Simulation summary

| Compound | Space group | System | Functional | Remark | Result | lab value |
|---|---|---|---|---|---|---|
| CaMg5Sc4 | P4/mmm | - | r²SCAN+D3(BJ)-ATM | - | density of states within about 0.4 eV of the Fermi energy 0.946 states/eV per atom | - |
| Sr2Zn3Ga4Ge | P-4m2 | neutral Ge-on-Ga antisite (site 3 of 3), 30-atom cell | r²SCAN | - | density of states within about 0.4 eV of the Fermi energy 0.302 states/eV per atom | - |
| BaPd2P4 | I4/mmm | S substituting for P, 1 in 16 | GGA-PBEsol | - | density of states within about 0.4 eV of the Fermi energy 0.276 states/eV per atom | - |
| Co3Ga2Ge | Cmmm | - | GGA-PBEsol | - | density of states within about 0.4 eV of the Fermi energy 0.574 states/eV per atom; spin polarization near E$_{F}$ 16.83 %; largest local magnetic moment (spin contribution) 0.540 μB | - |
| NbS | P-3m1 | Bi substituting for Nb, 1 in 18 | DFT-LDA | - | density of states within about 0.4 eV of the Fermi energy 0.613 states/eV per atom | - |
| D019 Fe$_{3}$Ge | P6$_{3}$/mmc, #194 | - | HISS | doubtful: the cells may be in different spin or electronic states, so their differences needn't come from the stated change | density of states within about 0.4 eV of the Fermi energy 0.266 states/eV per atom; spin polarization near E$_{F}$ -19.81 %; largest local magnetic moment (spin contribution) 3.103 μB | ordered moment 2 μB (hexagonal kagome, Mn3Sn type, for Fe) |
| HfCoGe | P4/nmm, #129 | - | DFT-LDA | - | density of states within about 0.4 eV of the Fermi energy 0.746 states/eV per atom | - |
| TiIrGa5 | P4/mmm | Sn substituting for Ga (11-fold site), 1 in 20 | HSE | doubtful: the cells may differ in a second way, such as a distortion that only some of them made, so their differences needn't come from the stated change | density of states within about 0.4 eV of the Fermi energy 0.245 states/eV per atom | - |